TlZnF₃ [Pm-3m] was studied in DFT-r2SCAN, where its lattice constant a equals 4.121 Å, its density equals 7.754 g/cm³, its mean distance to the nearest neighbour equals 2.231 Å and its mean distance from Zn to its 6 nearest neighbours equals 2.060 Å.
Within DFT-r2SCAN, TaNbSi [Fmmm] is found to have a lattice constant a of 5.073 Å, a lattice constant b of 8.736 Å, a lattice constant c of 8.748 Å, a density of 10.35 g/cm³ and a mean distance to the nearest neighbour of 2.604 Å.
ordered In₀.₂Al₀.₈P₀.₄As₀.₆ [R3m] was studied in DFT-r2SCAN, where its lattice constant a equals 4.012 Å, its lattice constant c equals 49.35 Å, its density equals 3.689 g/cm³ and its mean distance to the nearest neighbour equals 2.437 Å.
AlInO₃ [R3m] (at p = 3 GPa) was studied in DFT-r2SCAN, where its lattice constant a equals 3.228 Å, its lattice constant c equals 17.86 Å, its density equals 5.869 g/cm³, its mean distance to the nearest neighbour equals 1.926 Å, its shortest distance from Al to its first shell of neighbours equals 1.864 Å and its longest distance from Al to its first shell of neighbours equals 1.880 Å.
Within DFT-r2SCAN, AgCNS [R3m] (uniaxial strain ε = +1% along [1-100]) is found to have a lattice constant a of 4.273 Å, a lattice constant c of 17.41 Å, a density of 3.029 g/cm³, a mean distance to the nearest neighbour of 1.545 Å, a shortest distance from S to its first shell of neighbours of 1.656 Å and a longest distance from S to its first shell of neighbours of 1.656 Å. Measurements on unstrained AgCNS (C2/c) find a density of 4 g/cm³.
high-temperature hexagonal Al₂BaO₄ was studied in DFT-HSE06, where its lattice constant a equals 5.208 Å, its lattice constant c equals 8.885 Å, its density equals 4.062 g/cm³, its mean distance to the nearest neighbour equals 1.909 Å, its shortest distance from Ba to its first shell of neighbours equals 2.889 Å and its longest distance from Ba to its first shell of neighbours equals 3.007 Å. In the lab, it shows a = 5.224, c = 8.795 Å. In the lab, Al2BaO4 (P63) shows a density of 3.99 g/cm³.
SnTiS₄ [P3m1] (-3% (0001) biaxial strain) was studied in r2SCAN+D3(BJ), where its lattice constant a equals 3.438 Å, its lattice constant c equals 11.94 Å, its density equals 4.005 g/cm³, its mean distance to the nearest neighbour equals 2.467 Å, its shortest distance from S to its first shell of neighbours equals 2.422 Å and its longest distance from S to its first shell of neighbours equals 2.511 Å.
ordered Zn₀.₅Cd₀.₅S₀.₅Se₀.₅ [Cm] (at p = 1.5 GPa) was studied in DFT-r2SCAN, where its lattice constant a equals 15.01 Å, its lattice constant b equals 4.014 Å, its lattice constant c equals 7.035 Å, its density equals 5.113 g/cm³, its mean distance to the nearest neighbour equals 2.406 Å and its shortest distance from Se to its first shell of neighbours equals 2.441 Å.
AgNi₅ [P4/mmm] was studied in DFT-r2SCAN, where its lattice constant a equals 2.562 Å, its lattice constant c equals 10.66 Å, its density equals 9.529 g/cm³ and its mean distance to the nearest neighbour equals 2.453 Å.
AgZn2InO4 [I-42m] (-2% uniaxial strain along [110]) was studied in DFT-r2SCAN, where its lattice constant a equals 4.706 Å, its lattice constant c equals 9.886 Å, its density equals 6.333 g/cm³, its mean distance to the nearest neighbour equals 2.028 Å, its shortest distance from In to its first shell of neighbours equals 2.066 Å and its longest distance from In to its first shell of neighbours equals 2.069 Å.
Within DFT-PBEsol, orthorhombic tridymite (SiO₂) [C222₁] is found to have a lattice constant a of 4.993 Å, a lattice constant b of 8.837 Å, a lattice constant c of 8.329 Å, a density of 2.172 g/cm³, a mean distance to the nearest neighbour of 1.614 Å and a shortest distance from O to its first shell of neighbours of 1.609 Å. In experiments on SiO2 (C2221), a = 5.034, b = 8.755, c = 8.212 Å (diffraction, on the paper's own axes) and the density is 2.26 g/cm³ (α-tridymite).
Within DFT-r2SCAN, NiScF₆ [R-3] (at p = 3 GPa) is found to have a lattice constant a of 4.895 Å, a lattice constant c of 13.58 Å, a density of 3.846 g/cm³, a mean distance to the nearest neighbour of 1.901 Å, a shortest distance from Sc to its first shell of neighbours of 2.012 Å and a longest distance from Sc to its first shell of neighbours of 2.012 Å.